DFT results

crystal; space group; system; method; remark; result; experiment
monoclinic SiGe₃O₈; C2, No. 5; uniaxial [010] strain of +1%; r2SCAN meta-GGA; -; volume 14.6 Å³/atom; -
rhombohedral Ti₄C₃N; R3̄m, No. 166; -; SevenNet-l3i5 (machine-learned potential); -; volume 10.0 Å³/atom; -
orthorhombic In₂AlN₃; Cmc2₁, No. 36; -; GGA-PBEsol; -; distance from In to its farthest first-shell neighbor 2.182 angstrom; -
Ag2Hg; P6/mmm; -; GGA-PBE; -; softest optical mode frequency at q = 0 (negative if unstable) -46.76 cm-1; -
trigonal In₃P₂As; P3m1, No. 156; biaxial ε_∥ = +1.5%, (0001) plane; GGA-PBE; without LO-TO splitting; highest optical phonon frequency at Γ 306 cm-1; -
trigonal Ga₅AlAs₆; P3m1, No. 156; biaxial ε_∥ = -2.4%, (0001) plane; HSE06@PBE; -; calculated minimum direct band gap 1.591 eV; -
cubic BaPbSO₆; F4̄3m, No. 216; -; DFT-LDA; without LO-TO splitting; highest optical phonon frequency at Γ 770 cm-1; -
wurtzite boron nitride; -; -; GW (G0W0 from PBE); -; calculated band-gap energy 6.90 eV; BN (hexagonal, P63/mmc): band gap 6.4 eV (approximate)
monoclinic GaAlB₂N₄; Cm, No. 8; uniaxial [001] strain of -1.5%; MACE-MPA-0 (machine-learned potential); -; volume 8.3 Å³/atom; -
tetragonal Cr₄NiP; P4/mcc, No. 124; -; GGA-PBE; -; magnetic moment per atom 0.00 μB per atom; -
scheelite hafnium germanate; -; -; GGA-PBE; -; volume 10.7 Å³/atom; volume 10.34 Å³/atom (diffraction)
trigonal NiPt; P3m1, No. 156; FM ordering; GGA-PBE; -; formation energy from the elements -0.02 eV/atom; NiPt (P4/mmm): formation enthalpy -19 kJ/mol (298 K, calorimetry)
orthorhombic Ta₃CP₂; Amm2, No. 38; -; r2SCAN meta-GGA; -; volume 15.8 Å³/atom; -
monoclinic Sc₂GeSiO₇; Cm, No. 8; biaxial ε_∥ = -1.6%, (001) plane; HSE06 hybrid DFT; doubtful: it includes the strain energy of another functional's geometry; strain energy per atom 6.121 meV per atom; -
Sn4GeSi3; R3m; -; PET-OMat-S (machine-learned potential); -; compression modulus 46 GPa; -
cubic ScN (scandium nitride); Fm3̄m, No. 225; uniaxial [111] strain of -1%; DFT-LDA; -; "DOS within ~0.2 eV of E_F 0.035 states/eV per atom; strain energy per atom 1.525 meV per atom; uniaxial stress (tension positive) -4.213 GPa"; -